Calculated properties

AlPtRuTa2Sb [R3m] by DFT (r2SCAN) => volume 18.9 Å3/atom
CuNbO3 [R3c] by r²SCANh => volume 11.0 Å3/atom; vs experimental value: CuNbO3 (C2/m): volume 13.54 Å³/atom (diffraction)
Sn2OsZrHf [I4mm] by DFT (r2SCAN) => volume 21.9 Å3/atom
Fe2Mn2Sr6O13 [P4/mmm] by r²SCAN+U => volumetric mass density 5.34 g/cm3, energy relative to the most stable decomposition products 17 meV/atom
BiBa3O5 [P21/c], neutral V(Ba) defect by r²SCAN+rVV10 => change in net magnetic moment per vacancy 0.00 Bohr magnetons
NaB4P5 [P-4m2] by DFT (r2SCAN) => net magnetization 0.00 μB/atom
Hf2Y3RbO9 [P21/m] by r²SCAN+rVV10, harmonic => min. optical phonon freq. at Γ (DFT-r2SCAN, neg. if imag.) -46 cm^-1, maximum Γ-point phonon frequency ω_max (r²SCAN, no non-analytic term correction) 842 cm^-1, ω_min at cell-doubling q-points (r2SCAN, negative if imaginary) -49 cm^-1, softest unstable phonon frequency calculated with the r2SCAN functional (negative, or 0 if there is none) -49 cm^-1, highest r2SCAN phonon frequency 842 cm^-1
Mn15SrS16 [R-3m] by hybrid DFT (HSE06) => volume 18.2 Å3/atom